Calculated properties

1. CuInMg2Se4 (I-42m, No. 121): DFT-HSE06 theoretical lowest direct bandgap 1.87 eV, theoretical Eg (with SOC) 1.79 eV
2. orthorhombic CaZrO3 (Pnma): DFT-HSE06 theoretical lowest direct bandgap 5.64 eV
3. CuC3N4H5S (P21/c, No. 14): DFT-HSE06 theoretical lowest direct bandgap 3.79 eV
4. hexagonal Li2O2 (P63/mmc): DFT-HSE06 theoretical lowest direct bandgap 4.45 eV; vs observed: optical gap = 3.0 eV (powder, 295 K, UV/Vis diffuse reflectance)
5. Bi3O7V (P-1, No. 2): DFT-HSE06 theoretical lowest direct bandgap 3.84 eV, theoretical Eg (with SOC) 3.62 eV
6. Ca2Fe7O11 (C2/m, No. 12): DFT-HSE06 theoretical lowest direct bandgap 1.05 eV
7. Ca4IrO6 (R-3c, No. 167): DFT-HSE06 theoretical lowest direct bandgap 1.39 eV, crystal density 5.31 g/cm³, formation energy ΔEcp relative to the most competing phases 22 meV atom⁻¹
8. CuGa3P2Se2 (P-4m2, No. 115): DFT-HSE06 theoretical lowest direct bandgap 1.57 eV, theoretical Eg (with SOC) 1.52 eV
9. CaClO2Sb (P21/m, No. 11): DFT-HSE06 theoretical lowest direct bandgap 4.90 eV
10. Al2GeN4Zn (I-42m, No. 121): DFT-HSE06 theoretical lowest direct bandgap 4.27 eV
11. Mg2ZnTe3 (Cc): DFT-HSE06 theoretical lowest direct bandgap 2.92 eV, theoretical Eg (with SOC) 2.63 eV
12. MgNi2O4 (I41/amd, No. 141): DFT-HSE06 theoretical lowest direct bandgap 2.36 eV, crystal density 4.95 g/cm³, formation energy ΔEcp relative to the most competing phases 69 meV atom⁻¹
13. defect chalcopyrite zinc selenogallate: DFT-HSE06 theoretical lowest direct bandgap 2.52 eV; vs observed: band gap = 2.2 eV (defect chalcopyrite, 298 K, approximate)
14. rock-salt BaO (Fm-3m): DFT-HSE06 theoretical lowest direct bandgap 3.32 eV, theoretical Eg (with SOC) 3.28 eV; vs observed: smallest direct gap = 3.98 eV (NaCl type, single crystal, 2 K, direct gap at X point), band gap = 4.0 eV (rocksalt)
15. O9Sc2V4 (P-3c1, No. 165): DFT-HSE06 theoretical lowest direct bandgap 2.52 eV, crystal density 4.57 g/cm³, formation energy ΔEcp relative to the most competing phases 39 meV atom⁻¹
16. half-Heusler BiNiY: DFT-HSE06 theoretical lowest direct bandgap 1.19 eV
17. elpasolite BiF6NaRb2: DFT-HSE06 theoretical lowest direct bandgap 6.50 eV
18. AlAs3In2 (I-4m2, No. 119): DFT-r2SCAN theoretical lowest direct bandgap 0.79 eV
19. AuBiK2 (Cmcm, No. 63): DFT-HSE06 theoretical lowest direct bandgap 1.58 eV, theoretical Eg (with SOC) 1.32 eV
20. BaLaMgO6Ru (I-4, No. 82): DFT-HSE06 theoretical lowest direct bandgap 2.58 eV
21. Cs2O2Pb (P-1, No. 2): r2SCAN+rVV10 theoretical lowest direct bandgap 2.09 eV
22. palladium diarsenide (PdAs2) (C2/c, No. 15): DFT-HSE06 theoretical lowest direct bandgap 0.96 eV, crystal density 7.15 g/cm³, formation energy ΔEcp relative to the most competing phases -124 meV atom⁻¹; vs observed: PdAs2 (Pa-3): density = 7.9 g/cm³
23. Ca2H3I (P-3m1, No. 164): DFT-HSE06 theoretical lowest direct bandgap 3.17 eV
24. CdInPS (R3m, No. 160): DFT-HSE06 theoretical lowest direct bandgap 1.53 eV
25. C2CuK2O6 (Fdd2, No. 43): DFT-HSE06 theoretical lowest direct bandgap 4.11 eV
26. CuInMg2S4 (I-42m, No. 121): DFT-HSE06 theoretical lowest direct bandgap 2.41 eV
27. wolframite-type ScTaO4 (P2/c): r2SCANh theoretical lowest direct bandgap 5.59 eV, crystal density 6.93 g/cm³, formation energy ΔEcp relative to the most competing phases -76 meV atom⁻¹
28. CsHO7S2 (P-1, No. 2): DFT-HSE06 theoretical lowest direct bandgap 7.61 eV
29. chalcopyrite cadmium tin diphosphide: DFT-HSE06 theoretical lowest direct bandgap 1.20 eV; vs observed: band gap = 1.17 eV
30. InScTe3 (Cmc21, No. 36): DFT-HSE06 theoretical lowest direct bandgap 1.22 eV, theoretical Eg (with SOC) 0.75 eV
31. AlLiNi3O5 (C2/m, No. 12): DFT-HSE06 theoretical lowest direct bandgap 4.85 eV, crystal density 5.57 g/cm³, formation energy ΔEcp relative to the most competing phases 21 meV atom⁻¹
32. tohdite (Al5HO8): DFT-HSE06 theoretical lowest direct bandgap 6.95 eV